B2 TiCo in Pm3̄m, No. 221 by PET-OMat-S (machine-learned potential) -> polycrystalline longitudinal sound velocity 5.859 km s⁻¹, transverse sound velocity v_t of the polycrystalline aggregate 3.041 km s⁻¹, Debye temperature Θ_D from the average sound velocity 427.9 K; vs experiment: Debye temperature 400 K (from elastic constants, quoted from Siethoff)
Sr₂NbSnO₆ (strontium niobium tin oxide) in I4/m, No. 87 by DFT-r2SCAN -> mean atomic volume 13.7 Å³ per atom
BaSnZr₂O₆ (barium tin zirconium oxide) in Amm2, No. 38 by SevenNet-l3i5 (machine-learned potential) -> enthalpy of formation -2.80 eV atom⁻¹
Ga₄P₂AsSb in Pmm2, No. 25 by DFT-PBE -> maximum distance from P to its first-shell neighbors 2.433 Å
SnGe₂SiO₈ in Immm, No. 71 by mBJ -> computed smallest direct gap 3.772 eV
NaBiHf₂O₆ (sodium bismuth hafnium oxide) in P4/mmm, No. 123 by PBE+U -> m_e* 0.42 m_0
W3MoO12 in Pmm2, -1.5% biaxial strain in the (001) plane by HSE06@PBE -> computed smallest direct gap 2.017 eV
Ni₃MnGeO₇ in P6₃, No. 173 by DFT-r2SCAN -> largest single-site spin moment (m_max) 2.890 μB
L12 PtFe₃ by PW91 -> electronic DOS in a window of about ±0.2 eV centered on the Fermi energy 1.133 states/eV per atom, spin polarisation near the Fermi level -58.02 %, largest single-site spin moment (m_max) 2.751 μB; vs experiment: ordered moment 2.7 μB (Cu3Au type, for Fe, 4.2 K, atomically ordered)
Sr₂ZrPbO₆ (strontium zirconium lead oxide) in Fm3̄m, No. 225 by DFT-r2SCAN (remark: without LO-TO splitting) -> top zone-centre optical mode 809 cm^-1
InSc₂AlO₆ (indium scandium aluminum oxide) in R3, No. 146 by LAK -> m_e* 0.52 m_0
C16 Zr2Ni in I4/mcm, -1.6% biaxial strain in the (001) plane by EAM (force field) -> mean atomic volume 17.6 Å³ per atom; vs experiment: unstrained Zr2Ni (I4/mcm): volume 18.47 Å³/atom (diffraction)
K2MgH4 in I4/mmm, +3.6% biaxial strain in the (001) plane, other dimensions held by SevenNet-0 (machine-learned potential) -> energy relative to the unstrained structure 8.741 meV atom⁻¹, half-trace of the in-plane stress tensor (compression negative) 2.146 GPa
Cs₂Pb₂Br₃Cl₃ in R3̄m, No. 166, (0001) biaxial strain, ε = -1% by HSE06@PBE -> computed bandgap energy 2.21 eV; vs experiment: unstrained CsPbBr1.5Cl1.5 (alloy, Pnma): band gap 2.72 eV
TaMo3S5Se3 in Pm by GFN1-xTB (tight binding) -> electronic DOS in a window of about ±0.4 eV centered on the Fermi energy 0.286 states/eV per atom
Mg₂TiSiO₆ in R3, No. 146, (101̄0) biaxial strain, ε = -0.8% by DFT-PBE -> m_e* 2.16 m_0